Benchmark for Mg2Si (Fm-3m)

Highest zone-center phonon (calculated without LO-TO splitting): expt.: 266.9 cm⁻¹ (300 K, infrared-active TO mode); 267 cm⁻¹ (at 300 K) | calculated: r2SCAN+D4 289 cm⁻¹; PBE0 283 cm⁻¹; DFT (r2SCAN) 286.2 cm⁻¹; hybrid DFT (HSE06) 282.3 cm⁻¹; HISS 285.3 cm⁻¹; HSEsol 286 cm⁻¹; DFT (PBEsol) 281.9 cm⁻¹; DFT-LDA 288.1 cm⁻¹; optB86b-vdW 277 cm⁻¹; PBE+D3(BJ) 296 cm⁻¹; DFT (PBE) 272.8 cm⁻¹; SevenNet-l3i5 (machine-learned potential) 197.3 cm⁻¹; vdW-DF2 250.6 cm⁻¹; PET-MAD-S 1.6 (machine-learned potential) 283 cm⁻¹
C11: expt.: 121 GPa | calculated: PET-OMat-S (machine-learned potential) 126.9 GPa; r2SCANh 131 GPa; DFT (r2SCAN) 128.6 GPa; DFT (PBE) 116.7 GPa; hybrid DFT (HSE06) 126 GPa; RPBE 113 GPa; r2SCAN+D4 130 GPa; optB88-vdW 117 GPa; MACE-MPA-0+D3(BJ) (machine-learned potential) 106.6 GPa; DFT (PBEsol) 119.2 GPa; PBE0 128 GPa; DFT-LDA 124 GPa; HSE06+D3 137 GPa; MS2 129 GPa
Lattice constant a: expt.: 6.338 Å (300 K); 6.35 Å (anti-fluorite, 298 K); 6.351 Å | calculated: DFT (PBE) 6.359 Å; DFT-LDA 6.26 Å; r2SCANh 6.33 Å; DFT (PBEsol) 6.324 Å; B3LYP 6.363 Å; AM05 6.329 Å; vdW-DF2 6.408 Å; DFT (r2SCAN) 6.328 Å; rVV10 6.359 Å; hybrid DFT (HSE06) 6.333 Å; PBE0 6.331 Å; r2SCAN+rVV10 6.327 Å; r2SCAN+D3 6.298 Å; r2SCAN-L 6.288 Å
LO phonon: expt.: 350 cm⁻¹ (300 K, free-carrier Drude term subtracted, dispersive Fourier reflection spectroscopy) | calculated: r2SCAN+D4 357 cm⁻¹; hybrid DFT (HSE06) 354 cm⁻¹; DFT (PBE) 335 cm⁻¹; DFT (PBEsol) 341 cm⁻¹; DFT-LDA 348 cm⁻¹; PBE0 358 cm⁻¹; r2SCAN0 365 cm⁻¹; DFT (r2SCAN) 353 cm⁻¹; revPBE+D3 367 cm⁻¹; BLYP 324 cm⁻¹; HSE06+D3 377 cm⁻¹; r2SCAN+rVV10 356 cm⁻¹; r2SCAN+D3 362 cm⁻¹; PBE+D3 354 cm⁻¹
Density: expt.: 1.95 g/cm³; 2 g/cm³ (300 K, X-ray) | calculated: hybrid DFT (HSE06) 2 g/cm³; r2SCAN0 2.01 g/cm³; DFT (PBE) 1.981 g/cm³; r2SCANh 2.01 g/cm³; HSEsol 2.03 g/cm³; rev-vdW-DF2 2 g/cm³; DFT (PBEsol) 2.014 g/cm³; DFT (r2SCAN) 2.01 g/cm³; r2SCAN+rVV10 2.01 g/cm³; LAK 2.02 g/cm³
Electron mass: expt.: 0.46 m_e (quoted from Madelung's handbook) | calculated: DFT (r2SCAN) 0.29 m_e
Young's modulus: expt.: 120 GPa (antifluorite); 110 GPa (resonant ultrasound); 117.7 GPa; 117 GPa | calculated: r2SCAN+rVV10 120 GPa; SevenNet-l3i5 (machine-learned potential) 65.42 GPa; hybrid DFT (HSE06) 116 GPa; RPBE 103 GPa; MACE-MPA-0 (machine-learned potential) 80.36 GPa; revPBE 104 GPa; DFT (r2SCAN) 119 GPa; DFT (PBE) 107.3 GPa; DFT (PBEsol) 109.2 GPa; SevenNet-0 (machine-learned potential) 57.46 GPa; DFT-LDA 114.7 GPa; MACE-MPA-0+D3(BJ) (machine-learned potential) 88.27 GPa; PBE0 118 GPa; PET-OMAD-S (machine-learned potential) 97.18 GPa
Shear modulus: expt.: 47.6 GPa (single crystal, isotropic average of measured single-crystal elastic constants) | calculated: hybrid DFT (HSE06) 49.9 GPa; DFT (PBE) 45.87 GPa; CHGNet 0.3.0 (machine-learned potential) 7.94 GPa; PBE0 50.6 GPa; DFT (r2SCAN) 51.1 GPa; DFT-LDA 48.6 GPa; r2SCAN+D4 52.2 GPa; OFR2 49.7 GPa; SevenNet-0 (machine-learned potential) 21.72 GPa; optB86b-vdW 46.5 GPa; DFT (PBEsol) 46.33 GPa; r2SCAN+D3 53.1 GPa; PBE+D3 47.91 GPa; r2SCAN+SOC 51.65 GPa
Bulk modulus: expt.: 57 GPa | calculated: hybrid DFT (HSE06) 57.9 GPa; rev-vdW-DF2 54.6 GPa; DFT (r2SCAN) 58.2 GPa; PBE0 58.8 GPa; the RPA on the bulk modulus (on r2SCAN's orbitals) 56.8 GPa; OFR2 59.4 GPa; DFT (PBEsol) 56.5 GPa; PET-MAD, Reuss's bound at 300 K, on a structure that the potential relaxed and DFT didn't 54.4 GPa; HSE06+D3 64 GPa; HSEsol 59.2 GPa; vdW-DF-cx 54.2 GPa; DFT-LDA 59.19 GPa; BLYP 49.8 GPa; rVV10 53.3 GPa
Electron mobility at 300 K: expt.: 400 cm²/(V s) (298 K); 405 cm²/(V s) (300 K, Hall mobility) | calculated: PBEsol on HSE06 bands+SOC 526.2 cm²/(V s)